Computed values

HSE run on CsBrCl4 (C2/m) finished: theoretical smallest direct band-gap energy E_g,dir = 3.55 eV
r²SCAN run on sodium peroxide (P-62m) finished: optical dielectric constant = 2.36, lowest optical phonon frequency = 163 cm^-1, ω_max(Γ) with LO–TO splitting = 861 cm^-1, vibrational frequency of sodium moving in phase with its own copies = 233 cm^-1
r²SCAN run on La3MgAlS7 (P6_3) finished: crystal density = 4.13 g/cm^3, E_hull (compound itself excluded from the hull) = -15 meV atom⁻¹, cohesive energy = 5.30 eV atom⁻¹
r²SCAN+rVV10 run on ZrSeS (P-3m1) finished: crystal density = 4.62 g/cm^3, E_hull (compound itself excluded from the hull) = 6 meV atom⁻¹, cohesive energy = 5.60 eV atom⁻¹
GGA-PBEsol run on ZrZnGa2 (P4/mmm) finished: 300 K nanowire resistivity for a square cross section 8 nm on a side = 22.7 μΩ·cm
an independent-particle absorption spectrum (r²SCAN+rVV10, shifted to HSE06's gap) run on Li4(I2)(TeO3)2 (P2_1/c) finished: double refraction for 589 nm light = 1.183, index of refraction at 589 nm = 2.46, theoretical absorption onset offset E_onset − E_g = 0.04 eV
r²SCAN with independent particles and HSE06's gap, at long wavelengths run on CsLuCdSe3 (Cmcm) finished: Δn(ω→0) in the IPA = 0.137, static refractive index in the independent-particle approximation = 2.30
r²SCAN run on Ba2YAuO6 (Fm-3m) finished: electron effective mass = 0.56 m_e
r²SCAN run on calcium disilicide (Cmmm) finished: volume per atom = 20.7 Å³ per atom [lab value: CaSi2 (P-3m1): volume 22.25 Å³/atom (diffraction)]
r²SCAN+rVV10 run on Cs2ThCl6 (P-3m1) finished: dn_avg/dP = 36.29 10⁻³ per GPa, stress-optical constant C_max = 9.7 per TPa, largest longitudinal-mode acousto-optic figure of merit = 24.24 10⁻¹⁵ s³/kg, Brillouin figure (n⁷p²/ρv)_max = 260.3 10⁻⁹ m² s/kg
HSE06+D3 run on CsAgSe (P4/nmm) finished: volume per atom = 28.2 Å³ per atom
HSE06+D3 run on NiHfS2Br2 (R-3m) finished: magnetic moment = 0.33 μB per atom
r²SCAN run on Li7Pt4SnSb3 (R3m) finished: width of the photon-energy interval showing hyperbolic behaviour = 0.00 eV, CIELAB chroma = 55, color coordinate L* = 82, a* (redness/greenness) = 7, CIE 1976 colour parameter b* = 54, lowest of the three principal plasma energies = 5.32 eV
GGA-PBE run on LaNi2Be3Al6 (P6/mmm) finished: enthalpy of formation = -0.36 eV atom⁻¹
r²SCAN run on Zn2GaSbN4 (I-4) finished: magnetic moment = 0.00 μB per atom
HSE run on CaThN2 (I4_1/amd) finished: theoretical E_gap = 1.88 eV
PET-OMAD run on HfZr2S (P-6m2) finished: MLIP-predicted thermal pressure coefficient αK_T at 300 K = 2.10 MPa/K
HSE run on ScC2O3 (C2/m) finished: theoretical smallest direct band-gap energy E_g,dir = 3.61 eV
GGA-PBEsol run on TcIrPt (Cmcm) finished: enthalpy of formation = -0.19 eV atom⁻¹
r²SCAN+rVV10 run on CsHgIBr2 (Pmm2) finished: theoretical E_gap = 1.68 eV
r²SCAN+rVV10 run on CsKTeS2 (Cmc2_1) finished: crystal density = 3.73 g/cm^3, cohesive energy = 3.08 eV atom⁻¹
r²SCAN run on K2Si3O7 (R-3m) finished: volume per atom = 11.9 Å³ per atom
r²SCAN run on SbO2(OH) (Cc) finished: volume per atom = 10.2 Å³ per atom
r²SCAN run on Os4GeSi3 (R3) finished: enthalpy of formation = -0.24 eV atom⁻¹
r²SCAN run on SrCdC4 (Fmmm) finished: magnetic moment = 0.00 μB per atom
r²SCAN, of the electrons alone, at long wavelengths run on Cs2BaF4 (I4/mmm) finished: n_max − n_min = 0.024, refractive index n = 1.467
r²SCAN run on Na3Ge2Cl7 (P1) finished: optical dielectric constant = 3.06
GGA-PBEsol run on Ta2Ni3P3 (Amm2) finished: magnetic moment = 0.00 μB per atom
r²SCAN run on Sc4Se4S (I4/m) finished: spin polarization of the current (negative for minority spin) = 0.0 %
r²SCAN run on Zr2BeSi (Amm2) finished: magnetic moment = 0.00 μB per atom
HSE run on Na2GaAlSi2O8 (P-4) finished: theoretical E_gap = 6.32 eV
r²SCAN run on ThBeGe (P63/mmc) finished: theoretical E_gap = 0.00 eV